DFT results

Crystal & Space group & System & experimental value & Functional & Remark & Highest optical phonon frequency at Γ [cm⁻¹] \\
\hline
AlB2-type TiB2 & P6/mmm & - & - & CHGNet 0.3.0 (machine-learned potential) & without LO-TO splitting & 636 \\
LiTiRhGe & F-43m & - & - & DFT (PBEsol) & without LO-TO splitting & 440 \\
Al4As2PSb & I-4 & - & - & GFN1-xTB (tight binding) & without LO-TO splitting & 401 \\
trigonal MgHg2Te3 & P3m1 & - & - & GAM & without LO-TO splitting & 222 \\
monoclinic CaPbC4N4S4 & C2 & - & - & HSE06 hybrid DFT & without LO-TO splitting & 2152 \\
rhombohedral Ga4AlP3Sb2 & R3m & fixed Ga4AlAs3Sb2 cell & - & PET-MAD-S 1.6 (machine-learned potential) & without LO-TO splitting & 424 \\
cubic MoPt3 & Pm-3m & fixed CrPt3 cell & - & DFT-LDA & doubtful; without LO-TO splitting & 199 \\
hexagonal ScZrN & P-6m2 & ε_biax = +1.5% in the (11-20) plane & - & HSE06 hybrid DFT & without LO-TO splitting & 549 \\
rhombohedral perovskite LaAlO3 & - & - & - & DFT-LDA & without LO-TO splitting & 779 \\
tetragonal K2MgSiS4 & I-42m & - & - & DFT (PBEsol) & without LO-TO splitting & 504 \\
monoclinic Ca5MgS6 & C2/m & - & - & r2SCAN meta-GGA & without LO-TO splitting & 290 \\
orthorhombic TaWNb4 & Cmmm & - & - & DFT (PBEsol) & without LO-TO splitting & 218 \\
CaBiPO6 & P312 & - & - & DFT (PBEsol) & without LO-TO splitting & 699 \\
MnPtO4 & I41md & - & - & DFT (PBEsol) & not the ground state; without LO-TO splitting & 769 \\
hexagonal CsCaCO3F & P-6m2 & - & - & SevenNet-l3i5 (machine-learned potential) & without LO-TO splitting & 1421 \\
1T-MoTe2 & P-3m1 & - & MoTe2 (P63/mmc): highest zone-centre phonon = 290 cm⁻¹ (micro-Raman) & r2SCAN+rVV10 & without LO-TO splitting & 253 \\